- GaHf2N in R-3m: PBEsol DOS within ~0.2 eV of E_F 0.348 states/eV per atom, average electron speed at the Fermi level 5.175 10⁵ m/s, shear modulus (VRH average) 91.57 GPa, VRH Young's modulus 232.2 GPa, single-crystal elastic constant C11 307.0 GPa, single-crystal elastic constant C12 78.04 GPa
- AlB2-type titanium diboride in P6/mmm, -2.25% uniaxial strain along [11-20], other dimensions held: r²SCAN+rVV10 DOS within ~0.2 eV of E_F 0.127 states/eV per atom, E_strain 9.786 meV per atom, σ (uniaxial, tension positive) -16.40 GPa
- BaCu2S3SeSn in P1: r2SCAN average electron effective mass 0.28 m0
- vulcanite copper(II) telluride, +4.5% biaxial strain in the (001) plane, other dimensions held: rVV10 (remark: without LO-TO splitting) highest phonon wavenumber at q = 0 (without LO–TO splitting) 160 1/cm
- Co4Ge4LuSr in Cmmm: HSE06 DOS within ~0.4 eV of E_F 0.259 states/eV per atom, shear modulus (VRH average) 83.41 GPa, VRH Young's modulus 203.5 GPa, highest phonon frequency at q = 0 for the cell used in the calculation 310.6 1/cm, alloy formation enthalpy from the I4/mmm parent compounds LuCo2Ge2 and SrCo2Ge2 27.17 meV per atom, Poisson's ratio ν_H in the Hill approximation 0.220
- F6IrNaRb2 in Fm-3m: r2SCAN mass density 5.400 g/cm3, avg. NN distance r_NN 2.242 Å, lattice parameter along the a axis 8.505 Å, mean distance d_avg of the 6 nearest atoms from the Na site 2.227 Å
- PbSSe4Zn4 in R3m: PBEsol average electron effective mass 0.82 m0
- HgSb4Sn2Zn in I-4: r²SCAN+D3(BJ)-ATM heat of formation -0.03 eV/atom
- Cl4RbSTa in C2: r²SCAN+D3(BJ) (remark: without LO-TO splitting) highest phonon wavenumber at q = 0 (without LO–TO splitting) 492 1/cm
- Al2GaP2Sb in I-4m2, at 1 GPa: HSE12 calculated electronic band gap 1.81 eV
- Mg5O6Zn in P-6m2, -1% biaxial strain in the (11-20) plane: HSE06 calculated minimum direct band gap 4.713 eV
- AuIr4PdZn6 in I4/mmm: r²SCAN+SOC average volume per atom 13.9 Å³/atom
- NiSi2Ti2 in P4/mbm: HSE06 heat of formation -0.79 eV/atom
- BiFe2NbO6 in R3: rVV10 heat of formation -1.70 eV/atom
- Rb2S4ScY in P2/m: PBEsol lowest ω_opt(Γ) (< 0 if imaginary) 65.48 1/cm, ε_∞ (isotropic average) 5.428, n_avg (long-wavelength limit, mean over directions) 2.330
- Al3BN2P2 in Pm: PBEsol shear modulus (VRH average) 79.94 GPa, VRH Young's modulus 201.5 GPa, Poisson's ratio ν_H in the Hill approximation 0.260, longitudinal wave speed c_L in a polycrystal 9.251 km/s, polycrystalline transverse sound velocity 5.267 km/s, elastic Debye temperature θ_D 739.6 K
- AuLiO2Te2Y2 in P-4m2, +2.4% uniaxial strain along [100]: HSE06 unit cell dimension c 9.627 Å, mass density 6.977 g/cm3, avg. NN distance r_NN 2.524 Å, distance from lithium to the closest atom in its first coordination shell 2.799 Å, d_max from Li to its first coordination shell 2.877 Å, mean lateral strain ε_lat -0.663 %
- SrMn2As2 in I4/mmm, at 0.5 GPa: r2SCAN average volume per atom 21.6 Å³/atom
- TiMnPt2 in I4/mmm: PBEsol average volume per atom 14.4 Å³/atom
- Cd3HgS2Te2 in R3m: HSE12 calculated minimum direct band gap 0.752 eV
- Ni2YZr2 in I4/mmm: LDA DOS within ~0.2 eV of E_F 0.886 states/eV per atom
- Nb2WB6 in R-3m: rSCAN heat of formation -0.54 eV/atom
- yttrium mononitride in P6_3/mmc, +4.5% shear strain between [1-100] and [11-20]: evGW0@r²SCAN calculated minimum direct band gap 1.994 eV [experimental value: unstrained YN (Fm-3m): smallest direct gap 1.45 eV (powder, optical absorption edge)]
- AlInS5Te in P1: PBEsol mass density 3.533 g/cm3, avg. NN distance r_NN 2.329 Å, lattice parameter along the a axis 6.377 Å, length of lattice vector b 6.441 Å, unit cell dimension c 6.475 Å, mean distance d_avg of the 4 nearest atoms from the Al site 2.310 Å